Mg2HgSe3 (Cc); HSE06; theoretical band gap 2.20 eV
trigonal Na$_{2}$SeO$_{3}$ (P$\bar{3}$), no spin; r²SCAN; volume 13.9 Å³/atom; vs experiment: Na2SeO3 (P21/c): volume 14.03 Å³/atom (293 K, diffraction)
tetragonal Hf$_{5}$AlPb$_{2}$ (I4/mcm); r²SCAN; shear modulus 55 GPa; Young's modulus 143 GPa
hexagonal NdPt$_{3}$Cu$_{2}$ (P6/mmm); r²SCAN; energy of formation -0.70 eV/atom
monoclinic K$_{3}$BP$_{2}$ (C2/c); r²SCAN+rVV10; volume 28.3 Å³/atom; vs experiment: volume 29.20 Å³/atom (diffraction)
wurtzite ZnO (P6$_{3}$mc), (11$\bar{2}$0) surface; r²SCAN+U; surface energy 1.17 J/m2
triclinic La$_{36}$CrW$_{5}$O$_{72}$ (P$\bar{1}$); HSE06; theoretical band gap 2.21 eV
triclinic LuMoO$_{4}$Cl (P$\bar{1}$); HSE06; theoretical band gap 4.26 eV
ThNiAl (P-62m), (10-10) surface, no spin; r²SCAN; work function 2.90 eV
hexagonal Nb$_{4}$ZnC$_{2}$ (P6$_{3}$/mmc); r²SCAN; net moment 0.00 μB/atom
TbNi4Cd (F-43m); r²SCAN; density 9.94 g/cm³; energy above competing phases -38 meV/atom; states at Fermi level 0.49 per eV per atom
hexagonal CaAu$_{6}$Al$_{4}$ (P$\bar{6}$m2), compare: mixture; BEEF-vdW; formation energy in BEEF-vdW -0.432 eV per atom; spread of the formation energy over BEEF-vdW's ensemble 0.135 eV per atom; spread of the energy above the mixture of its competing phases 21 meV per atom; share of the ensemble in which it lies below the mixture of its competing phases 12 %
orthorhombic Mn$_{2}$Fe$_{3}$Al$_{3}$ (Immm); r²SCAN; bulk modulus 118 GPa
rhombohedral HoSc$_{2}$Fe$_{9}$ (R$\bar{3}$m), (10$\bar{1}$1) surface; r²SCAN; surface energy 2.02 J/m2
orthorhombic Ho$_{6}$CoTe$_{2}$ (Amm2), (010) surface; r²SCAN; surface energy 0.68 J/m2
ScTaO4 (Cmmm); r²SCAN; net moment 0.00 μB/atom
MgGeAs2 (I-42d); a fit to the RPA's screening (on r²SCAN's bands); inverse range of the screening 1.14 Å⁻¹
orthorhombic ScTi$_{4}$N$_{5}$ (Immm); r²SCAN; elongation of the equilibrium shape 1; flatness of the equilibrium shape 1.01; share of the equilibrium shape on its main form of face 67 %; mean surface energy of the equilibrium shape 1.46 J/m²; formation energy of a 5 nm particle -1.846 eV per atom; sphericity of the equilibrium shape 0.81
triclinic Ca$_{3}$Mg$_{5}$Si$_{8}$O$_{24}$ (P1); r²SCAN; theoretical band gap 5.72 eV
monoclinic Ni$_{3}$Bi$_{2}$Se$_{2}$ (C2/m); r²SCAN+rVV10; energy of formation -0.25 eV/atom
monoclinic V$_{5}$C$_{2}$ (C2/m), (021) surface; r²SCAN; work function 3.55 eV
monoclinic SrCa$_{3}$Ni$_{4}$(SO$_{4}$)$_{8}$ (C2), (11$\bar{1}$) surface; r²SCAN; surface energy 0.62 J/m2
Ba2YGaTe5 (Cmc21), start: r²SCAN; GW (G0W0 from r²SCAN); theoretical band gap 1.48 eV; vs experiment: band gap 1.08 eV (powder, diffuse reflectance)
tetragonal AgBi$_{2}$As (P4mm); r²SCAN; energy of formation 0.13 eV/atom